DFT results

Sn₂Sb₂Te₂Se₃ (#8) / r2SCAN / atomic volume 30.7 Å³ per atom
SnGe₆C (#160) / r2SCAN / atomic volume 21.1 Å³ per atom
Cu₂CdIn₂Se₃S₂ (#8) / LDA / atomic volume 22.9 Å³ per atom
TiMnRhSn (F-43m) / LDA / atomic volume 14.1 Å³ per atom
Ba₂SrPd₆Sn₃ (#12) / PBEsol / atomic volume 24.5 Å³ per atom
SrInCuS₃ (#63) / PBEsol / atomic volume 20.2 Å³ per atom
IrB (#63) / CHGNet 0.3.0 (machine-learned potential) / atomic volume 10.6 Å³ per atom
P (#166) / vdW-DF-cx / atomic volume 23.5 Å³ per atom; vs experimental value: P (Cmce): volume 19.03 Å³/atom (293 K, diffraction)
Cd2Al (P-62m) / PBEsol / atomic volume 20.3 Å³ per atom
Zr₂TiGeO₈ (#44) / r2SCAN / atomic volume 11.4 Å³ per atom
Ca₂Rh₃As (#166), ε_biax = +1% in the (0001) plane / r2SCAN / atomic volume 17.7 Å³ per atom
Ge₂Si₂C (#160), ε_biax = -1.2% in the (0001) plane / LDA / atomic volume 15.9 Å³ per atom
TaV₂Mo₅ (#139) / PBEsol / atomic volume 14.9 Å³ per atom
PdNiGe (#129) / PBEsol / atomic volume 13.3 Å³ per atom
ordered In₀.₅Al₀.₅P₀.₂₅Sb₀.₂₅As₀.₅ (#6) / PET-OMat-S (machine-learned potential) / atomic volume 27.1 Å³ per atom
CsClBr₆ (#166) / PBEsol / atomic volume 36.1 Å³ per atom
Cs₂ThBr₅I (#107) / r2SCAN / atomic volume 42.3 Å³ per atom
CaAg₅ (#216) / r2SCAN / atomic volume 19.9 Å³ per atom
CaRhSn (P4/nmm) / r2SCAN / atomic volume 23.2 Å³ per atom
ordered PbGe₀.₅Si₃.₅ (#44) / PET-OMat-S (machine-learned potential) / atomic volume 24.3 Å³ per atom
Ba₂Sr₃Pd (#71), ε_biax = -1.6% in the (001) plane / r2SCAN+SOC / atomic volume 50.0 Å³ per atom
AlB₂ (#191) / PBEsol / atomic volume 8.5 Å³ per atom
LiLu₂RuO₆ (#14), under uniaxial strain of -2.4% in the [010] direction / PBEsol / atomic volume 10.7 Å³ per atom
CdHg3F8 (Pm) / PBEsol / atomic volume 12.8 Å³ per atom
zincblende CdS, under uniaxial strain of +1% in the [001] direction / r2SCAN+D3(BJ) / atomic volume 25.0 Å³ per atom; vs experimental value: unstrained CdS (F-43m): volume 24.81 Å³/atom (diffraction)
TiIrCoAl (#216) / r2SCAN+rVV10 / atomic volume 13.3 Å³ per atom
Ag2Al2S3O (Pc) / HSE06 / atomic volume 19.7 Å³ per atom
ScHfMo₄ (#216) / r2SCAN / atomic volume 18.0 Å³ per atom
stannite Cu₂HgSnSe₄ / GAM / atomic volume 27.4 Å³ per atom; vs experimental value: volume 24.25 Å³/atom (diffraction)
Zn₄Ag₃ (#139) / HSE06 / atomic volume 16.0 Å³ per atom
ordered AlP₀.₂₅As₀.₂₅Sb₀.₅ (#115) / PET-OMat-S (machine-learned potential) / atomic volume 26.0 Å³ per atom
BaAuBSe₃ (#12), under an applied pressure of 6 GPa / r2SCAN / atomic volume 22.7 Å³ per atom